* rutile osmium(IV) oxide, at 10 GPa: DFT-r2SCAN volume 10 Å3/atom [experiment: OsO2 (P42/mnm) at ambient pressure: volume = 10.75 Å³/atom (diffraction)]
* CsCl-type LaTl: DFT-PBEsol incompressibility 54 GPa
* A15 trimolybdenum silicide: PET-OMat-S (machine-learned potential) volume 15 Å3/atom [experiment: volume = 14.64 Å³/atom (diffraction)]
* PtS (space group P42/mmc), at 2.5 GPa: TPSS volume 19 Å3/atom [experiment: PtS (P42/mmc) at ambient pressure: volume = 18.36 Å³/atom (diffraction)]
* InGaSbP3 (space group #156): DFT-r2SCAN electronic DOS in a window of about ±0.2 eV centered on the Fermi energy 0.149 states/eV per atom
* cristobalite-type BAsO4 (space group I-4), at 3 GPa: DFT-r2SCAN unit-cell parameter a 4.387 angstrom, c lattice constant 6.811 angstrom, ρ 3.793 g/cm^3, mean nearest-neighbor separation 1.504 angstrom, d_min(B–first shell) 1.466 angstrom, longest center-to-vertex distance in the B coordination polyhedron 1.466 angstrom [experiment: BAsO4 (I-4) at ambient pressure: a = 4.466, c = 6.814 Å (diffraction), density = 3.642 g/cm³]
* half-Heusler ZrCoBi: PET-OMat-S (machine-learned potential) enthalpy of formation -0.4 eV atom⁻¹
* Hf3CN2 (space group P-3m1): r2SCAN+D3(BJ) volume 12 Å3/atom